Computed values

At the PBE level, ordered Ge1.5Si1.5N4 in P-6, #174 (remark: doubtful) shows a hole mass (harmonic mean over directions) of 4.517 m_e.
At the r²SCAN+rVV10+SOC level, TaWMoP3 in Amm2 shows a density of states within about 0.2 eV of the Fermi level of 0.399 states/eV per atom.
According to PBE, Ba2H3NO6 in P-62m, #189 has a static dielectric constant of 10.4.
At the r2SCAN level, InScO3 in R3c, #161 shows a calculated smallest direct gap of 3.509 eV.
According to RPBE, AlSc2N3 in Immm, #71 has a calculated band gap of 0.51 eV.
In the lab, unstrained RuTe2 (Pa-3) shows a highest zone-centre phonon of 247 cm⁻¹ (single crystal, 80 K, far-infrared reflectance peak). According to PET-MAD-S 1.6 (machine-learned potential), marcasite-type RuTe2 in Pnnm (+2.4% uniaxial strain along [100]) (remark: without LO-TO splitting) has a highest zone-center phonon of 219 cm-1.
According to PBE, ordered Mg0.75Zn0.25O in Cmmm, #65 (-0.8% uniaxial deformation along [010]) has a longest distance from Zn to its first shell of neighbours of 2.170 Å and a mean transverse strain of 0.251 %.
At the PW91 level, HfTa2ZrN4 in Cmmm, #65 (under 3 GPa) shows a volume of 11.3 Å³/atom.
According to PBE, an ultrathin sheet of SnPbS2 (in-plane strain: -0.75%, biaxial) (remark: doubtful) has an ionization potential of 4.68 eV.
At the PBEsol level, cubic perovskite PbGeO3 (remark: doubtful) shows a density of states within about 0.2 eV of the Fermi level of 0.024 states/eV per atom.
At the r2SCAN level, MgZnGe2O4 in Pm (Pm order with 50% unlike pairs) shows a volume of 14.4 Å³/atom.
At the PBEsol level, TiCrN2 in P-3m1 shows a magnetic moment of 0.55 μB/atom.
According to PET-OMat-S (machine-learned potential), CsCl-type ZnTi has a shear modulus (Hill average) of 50.67 GPa, a Young's modulus (Hill average) of 132.0 GPa, an elastic constant C11 of 136.9 GPa, an elastic constant C12 of 98.65 GPa, an elastic constant C44 of 94.90 GPa and a Poisson's ratio (Hill average) of 0.302.
According to GLLB-SC, PbTlI2Br in P21/m, #11 has an electron effective mass of 0.36 m_e.
At the PET-OMat-S (machine-learned potential) level, ordered In0.75Ga0.25Sb in Cm, #8 shows a bulk modulus of 37 GPa.
According to PET-OMAD-S+D3(BJ) (machine-learned potential), Hf3S5Se in P3m1, #156 has a shear modulus (Hill average) of 33.44 GPa, a Young's modulus (Hill average) of 81.31 GPa, an elastic constant C11 of 136.7 GPa, an elastic constant C12 of 26.66 GPa, an elastic constant C13 of 17.70 GPa and an elastic constant C33 of 62.99 GPa.
At the LDA level, ordered Si0.25Ge0.75O2 in Immm, #71 (-1% equibiaxial strain in (001)) shows a volume of 8.7 Å³/atom.
Experimentally, FeNi3 (Pm-3m) has an ordered moment of 2.97 μB (for Fe, neutron diffraction). According to PBEsol, L12 FeNi3 in Pm-3m, #221 has a density of states within about 0.2 eV of the Fermi level of 0.757 states/eV per atom, a mean Fermi velocity of 2.875 10⁵ m/s, a spin polarisation near the Fermi level of -58.88 %, a largest spin moment on one atom of 2.828 μB, a Drude plasma energy (mean over directions) of 5.903 eV and a resistivity times mean free path, ρλ (mean over directions) of 8.385 10⁻¹⁶ Ω m².
In experiments on Cs2Te (Pnma), the band gap is 3.3 eV. According to HSE06@PBE, Cs2Te in P63/mmc, #194 has a calculated smallest direct gap of 2.812 eV.
In the lab, Co3S4 (Fd-3m) shows a formation enthalpy of -359.2 kJ/mol (298 K). According to PBEsol, spinel Co3S4 has a formation energy of -0.57 eV/atom.
At the PET-OMat-S (machine-learned potential) level, In4Cu3 in I4/mmm, #139 (+3% equibiaxial strain in (100)) shows an energy relative to the unstrained cell of 7.024 meV/atom and a mean in-plane stress, positive in tension of 1.986 GPa.
According to PBEsol, GaAl3P2As2 in P3m1 (remark: without LO-TO splitting) has a highest zone-center phonon of 430 cm-1.
In experiments on unstrained AlNbO4 (C2/m), the static permittivity is 12 (ceramic, microwave frequency). According to r2SCAN, AlNbO4 in Pbcn (-1.2% biaxial strain in the (001) plane) has a static dielectric constant of 71.3.
According to r2SCAN, Ga6PdLa in P4/mmm, #123 (-1.2% equibiaxial strain in (110)) has a density of states within about 0.2 eV of the Fermi level of 0.285 states/eV per atom.
At the MACE-MPA-0 (machine-learned potential) level, PbCo3MnSi3 in R3, #146 shows a bulk modulus of 114 GPa.
According to PBE+U, TaFeBa2O6 in P4/mmm, #123 has a calculated band gap of 0.00 eV.
According to rVV10, NiO8ICl in R3, #146 has a bulk modulus of 25 GPa.
At the PBE level, Sn6Mn6Sc in P6/mmm, #191 (ferromagnetic order) shows a magnetic moment of 0.99 μB/atom.
At the EAM (force field) level, hcp Pd (+1% equibiaxial strain in (10-10)) shows an energy relative to the unstrained cell of 2.313 meV/atom and a mean in-plane stress, positive in tension of 2.466 GPa.
At the r2SCAN level, B2 ZnY (under 2 GPa) shows a density of states within about 0.2 eV of the Fermi level of 0.910 states/eV per atom and a mean Fermi velocity of 3.772 10⁵ m/s.
At the PBEsol level, Mg4CdCoO6 in P-3m1 shows a magnetic moment of 0.25 μB/atom.
At the r2SCAN level, Zr2LaKO6 in P4/mmm, #123 shows an elastic constant C33 of 346.7 GPa, an elastic constant C44 of 72.40 GPa, a Poisson's ratio (Hill average) of 0.275, a longitudinal speed of sound in a polycrystal of 7.323 km/s, a transverse speed of sound in a polycrystal of 4.077 km/s and an elastic Debye temperature of 559.4 K.